Simulation summary

1. Cr2IrC2 (Immm): PBE net spin moment 0.00 μB/atom
2. CuFe (P-6m2), -1% biaxial strain in the (10-10) plane: PBEsol net spin moment 1.17 μB/atom; vs measured: unstrained CuFe (alloy, Fm-3m): saturation moment per atom = 1.162 μB (0 K, saturation magnetization)
3. CuF4In (Cmmm), +3.6% [010]/[100] shear strain: PBE+U net spin moment 0.02 μB/atom
4. Fe2GaO4 (Imma), under biaxial strain of +1.2% in the (001) plane: PBE net spin moment 0.06 μB/atom; vs measured: unstrained Fe2GaO4 (spinel, Fd-3m): saturation moment per atom = 0.679 μB (quenched)
5. AlMn2Nb (Fm-3m): LDA (VWN) net spin moment 0.50 μB/atom
6. NbO6TaV (C2/m): PBEsol net spin moment 0.27 μB/atom
7. Cr4Si7Ta4 (I4/mmm): PBE net spin moment 0.00 μB/atom
8. CoRuSi2 (Pmm2), on the lattice of CoNiSi2: PBE net spin moment 0.12 μB/atom
9. Fe4YZr (F-43m): PBE net spin moment 0.99 μB/atom
10. Fe3Sn (P63/mmc), antiferromagnetic order between adjacent (0001) planes: BLYP net spin moment 0.00 μB/atom; vs measured: Fe3Sn (P63/mmc): net moment = 1.7 μB/atom (at 2 K, by SQUID magnetometry, on a single crystal)
11. BaSrNiO3 (Imm2): PBEsol net spin moment 0.02 μB/atom
12. LiO13V8 (P1): PBE+U net spin moment 0.68 μB/atom
13. CaFe2S4 (I41/amd), at 3 GPa: PBE net spin moment 0.00 μB/atom
14. FeC2N2S2 (P-1), +0.8% biaxial strain in the (001) plane: optB88-vdW net spin moment 0.00 μB/atom
15. ordered Hf0.5Ti0.5VO4 (C222): PBEsol net spin moment 0.16 μB/atom
16. FeInO3 (R3c), ferromagnetic: r2SCAN net spin moment 0.92 μB/atom
17. CoFe2Ni (Pmmm), -1% [010] uniaxial strain: LAK net spin moment 2.02 μB/atom
18. CrLiO6Si2 (C2/c), ferromagnetic: r²SCAN+rVV10 net spin moment 0.30 μB/atom
19. Co4Al3Si (R3), +1.6% biaxial strain in the (0001) plane: PBEsol net spin moment 0.02 μB/atom
20. chromium(III) bromide, nanosheet: r2SCAN net spin moment 0.75 μB/atom
21. F5Fe4O3 (Amm2), -2.25% [010] uniaxial strain: PBE net spin moment 0.04 μB/atom
22. NbMoCo6 (P-6m2), -3.6% uniaxial strain along [11-20], other dimensions held: PBE (remark: doubtful) net spin moment 0.20 μB/atom
23. ordered Zn0.5Cd0.5CuF4 (Cmme): PBE net spin moment 0.17 μB/atom
24. antiperovskite CFe3Zn, under biaxial strain of +0.8% in the (001) plane: r2SCAN net spin moment 1.38 μB/atom
25. Mo3ReS8 (P-6m2), +3% biaxial strain in the (0001) plane, other dimensions held: PBE+D3(BJ) net spin moment 0.04 μB/atom
26. bcc iron (Im-3m), -2.4% [001] uniaxial strain: PBEsol net spin moment 2.09 μB/atom; vs measured: unstrained Fe (Im-3m): saturation moment per atom = 2.22 μB (from saturation magnetisation)
27. Ni4O9Ta2 (P-3c1): PBE+U net spin moment 0.00 μB/atom
28. CuNaO12V6 (P2): PBE+U net spin moment 0.40 μB/atom
29. FeMnNi6 (P4/mmm), uniaxial strain ∥ [001]: +3.6%, transverse dimensions constant: PBE net spin moment 1.24 μB/atom
30. Cr2IBr5, sheet, +2% biaxial strain in its plane: r²SCAN+rVV10 net spin moment 0.75 μB/atom
31. CoIrMn2 (C2/m), at 7.5 GPa: LDA (remark: not the ground state) net spin moment 0.00 μB/atom
32. Hf3V2N5 (R-3m), +2% uniaxial strain along [0001]: PBE (remark: doubtful) net spin moment 0.00 μB/atom